Calculations on Na$_8$InHg$_3$Pb$_4$ in #187 (-1.5% (0001) biaxial strain) with GGA-PBE yield an a of 5.175 Å, a cell length c of 20.50 Å, a crystallographic density D$_x$ of 6.038 g/cm³, a mean distance to the closest neighbouring atom of 3.183 Å, a minimum distance from Hg to its nearest neighbors of 2.988 Å and a maximum distance from Hg to its first-shell neighbors of 3.662 Å.
Calculations on Si$_5$C$_4$Sn in #160 (at 10 GPa) with GFN1-xTB (tight binding) yield an atomic volume of 13.4 Å³/atom.
With GGA-PBE, we obtain for Pb$_2$AsTaO$_6$ in #25 (remark: doubtful: it includes the strain energy of another functional's geometry) an E$_{form}$ of -1.69 eV per atom.
With r2SCAN meta-GGA, we obtain for Tl$_6$SiGeF$_{14}$ in #65 (at 4.5 GPa) an a of 10.75 Å, a lattice parameter b of 10.78 Å, a cell length c of 5.796 Å, a crystallographic density D$_x$ of 7.877 g/cm³, a mean distance to the closest neighbouring atom of 2.103 Å and a minimum distance from Si to its nearest neighbors of 1.691 Å.
With PBE+D3(BJ), we obtain for TaPtSe$_4$ in #10 an atomic volume of 21.7 Å³/atom.
Experiment gives SnS (Pnma) a bulk modulus of 36.6 GPa (synchrotron powder XRD under pressure). Calculations on SnS in Fm-3m (on the lattice of PbS) with DFT-LDA yield a K$_0$ of 51 GPa.
Calculations on PtNi$_3$Al$_4$ in #123 (-4.5% strain applied along the [110] axis) with GGA-PBEsol yield a density of states within about 0.2 eV of the Fermi energy of 0.429 states/eV per atom, an energy difference ΔE with respect to the unstrained lattice of 12.32 meV per atom and a σ$_{uniaxial}$ (tensile > 0) of -6.941 GPa.
Calculations on CsLiCoF$_4$ in #123 (at 3 GPa) with GGA-PBE yield an atomic volume of 15.7 Å³/atom.
With GGA-PBEsol, we obtain for WNb in #65 a density of states within about 0.2 eV of the Fermi energy of 0.597 states/eV per atom and a Fermi-surface average of v$_F$ of 7.683 10⁵ m/s.
With GGA-PBEsol, we obtain for In2GaAlSbAs3 in Pmm2 (+2% uniaxial strain along [010]) an a of 4.238 Å, a lattice parameter b of 8.623 Å, a cell length c of 5.910 Å, a crystallographic density D$_x$ of 5.174 g/cm³, a mean distance to the closest neighbouring atom of 2.552 Å and a minimum distance from Sb to its nearest neighbors of 2.613 Å.
In the lab, ZnO (P63mc) shows a volume of 11.90 Å³/atom (293 K, diffraction). With DFT-LDA, we obtain for rock-salt ZnO in #225 an atomic volume of 9.3 Å³/atom.
Experimentally, TiFe2 (P63/mmc) has a volume of 12.89 Å³/atom (diffraction). Calculations on hexagonal Laves phase TiFe$_2$ with MACE-MPA-0 (machine-learned potential) yield an atomic volume of 12.9 Å³/atom.
In the lab, Ni3Fe (phase not stated) shows an ordered moment of 2.97 μB (for Fe, ordered alloy, order about 0.9 assumed, neutron diffraction). Calculations on Ni$_3$Fe in #225 with r2SCAN meta-GGA yield a Fermi-surface average of v$_F$ of 2.494 10⁵ m/s and a maximum spin magnetic moment on a single atom of 3.132 μB.
Calculations on BiSbAs$_2$O$_{10}$ in #2 (-1% (100) biaxial strain) with WC (remark: doubtful) yield a harmonic mean of the directional hole effective masses of 3.810 mₑ.
With PET-OMat-S (machine-learned potential), we obtain for W2Mo2GeSi7 in P4mm (+2.4% biaxial strain in the (001) plane, other dimensions held) an energy difference ΔE with respect to the unstrained lattice of 22.59 meV per atom and a mean in-plane normal stress in the tension-positive convention of 10.33 GPa.
With rev-vdW-DF2, we obtain for Ca$_3$SnBr$_8$ in #156 an E$_{form}$ of -2.00 eV per atom.
With MACE-MPA-0 (machine-learned potential), we obtain for LaPb$_2$TaO$_6$ in #12 (+3% (001) biaxial strain, out-of-plane dimension fixed) an energy difference ΔE with respect to the unstrained lattice of 21.57 meV per atom and a mean in-plane normal stress in the tension-positive convention of 6.782 GPa.
With GGA-PBE, we obtain for MgZnO2 in P-4m2 (-0.75% biaxial strain in the (001) plane) an atomic volume of 12.2 Å³/atom.
With PBE+D3(BJ), we obtain for VMoS$_2$Te$_2$ in #187 a crystallographic density D$_x$ of 6.578 g/cm³, a mean distance to the closest neighbouring atom of 2.540 Å, an a of 3.308 Å, a cell length c of 12.42 Å and an average nearest-neighbor distance at the 6-coordinate V site of 2.385 Å.
With PET-OMat-S (machine-learned potential), we obtain for PtAu in #187 (-1% strain applied along the [0001] axis) an atomic volume of 16.7 Å³/atom.
Calculations on Cd$_2$Cl$_3$Br in #187 with PBEsol+D3(BJ) yield a theoretical minimum vertical band gap of 0.836 eV.
With SevenNet-l3i5 (machine-learned potential), we obtain for IrCo$_5$ in #38 an E$_{form}$ of 0.01 eV per atom.
Calculations on CdZnTe$_2$ in #156 (-0.8% (0001) biaxial strain) with GGA-PBE yield an electron effective mass of 0.06 mₑ.
With GGA-PBEsol, we obtain for Fe$_4$CoPtNi$_4$ in #6 (+4.5% (001) biaxial strain) a density of states within about 0.2 eV of the Fermi energy of 0.992 states/eV per atom, a spin polarisation of the electronic states near the Fermi level of -62.62 % and a maximum spin magnetic moment on a single atom of 2.852 μB.
With PBE+D3(BJ), we obtain for WMoTe$_4$ in #31 an a of 3.484 Å, a lattice parameter b of 6.295 Å, a cell length c of 13.39 Å, a crystallographic density D$_x$ of 8.934 g/cm³ and a mean distance to the closest neighbouring atom of 2.737 Å.
Calculations on NiAs-type SnCu in #194 (at 6 GPa) with DFT-LDA yield a density of states within about 0.2 eV of the Fermi energy of 0.311 states/eV per atom and a Fermi-surface average of v$_F$ of 11.73 10⁵ m/s.
Calculations on Nb$_4$TaN$_5$ in #187 (+2% strain applied along the [0001] axis) with PET-OMAD-S (machine-learned potential) yield an atomic volume of 10.8 Å³/atom.
Calculations on InAlN$_2$ in #156 with PET-OMat-S (machine-learned potential) yield an atomic volume of 13.3 Å³/atom.
Calculations on PbSi5C5Sn in P3m1 with GGA-PBE (remark: doubtful: it includes the strain energy of another functional's geometry) yield an E$_{form}$ of 0.26 eV per atom.
In experiments on W (Im-3m), the C44 is 161 GPa (single crystal, 293 K), the Poisson's ratio is 0.28 (bulk), the longitudinal speed of sound is 5.22 km/s (ultrasonic), the transverse speed of sound is 2.89 km/s (polycrystal, 295 K) and the Debye temperature is 315 K (calorimetric, fit at T near theta/2). Calculations on W in Im-3m with GGA-PBE yield an elastic constant C$_{44}$ of 145.3 GPa, a polycrystalline Poisson's ratio ν (Hill average) of 0.287, a longitudinal wave speed c$_L$ in a polycrystal of 5.175 km/s, a transverse elastic wave velocity in the polycrystal of 2.830 km/s and a Debye temperature Θ$_D$ from the average sound velocity of 372.5 K.
With GGA-PBE, we obtain for WCoPtNi in Pmmm (+1.6% biaxial strain in the (001) plane) a density of states within about 0.2 eV of the Fermi energy of 1.358 states/eV per atom and a Fermi-surface average of v$_F$ of 2.194 10⁵ m/s.
With GGA-PBE, we obtain for In4S5Se in C2 (at 2 GPa) a maximum distance from S to its first-shell neighbors of 2.767 Å and a ΔV/V of -2.709 %.